HSE06@PBE predicts that Cs2NaLaCl6 (space group Fm-3m) (on the lattice of Cs2NaInCl6) has a calculated smallest direct gap of 6.729 eV.

GGA-PBEsol gives hexagonal Ge3 Mo5 (space group No. 193) a density of states within about 0.4 eV of the Fermi level of 0.838 states/eV per atom.

PET-OMat-S (machine-learned potential) gives tetragonal C3 Si2 Ti1 (space group No. 119) (under biaxial strain of -2% in the (001) plane) a volume of 11.2 Å³/atom.

revPBE gives alpha-quartz SiO2 (space group No. 154) (under biaxial strain of -1% in the (0001) plane) an energy relative to the unstrained cell of 0.573 meV/atom and a mean in-plane stress, positive in tension of -0.732 GPa.

In the lab, unstrained NiSi (Pnma) shows a volume of 12.09 Å³/atom (diffraction). AM05 predicts that MnP-type NiSi (space group Pnma) (+0.5% uniaxial strain along [010]) has a volume of 11.7 Å³/atom.

PBE+D3(BJ) gives rhombohedral Ag1 Bi1 O2 (space group No. 166) a volume of 18.5 Å³/atom.

GGA-PBE gives YLuSi2O7 (space group C2/m) a mean electron mass of 0.49 m_e.

GGA-PBE predicts that trigonal Co7 Pd3 (space group No. 156) (uniaxial [1-100] strain of +1%, laterally clamped) has a density of states within about 0.2 eV of the Fermi level of 0.952 states/eV per atom, a spin polarisation near the Fermi level of -68.08 %, a largest spin moment on one atom of 1.909 μB, an energy relative to the unstrained cell of 1.082 meV/atom and a uniaxial stress, positive in tension of 2.941 GPa.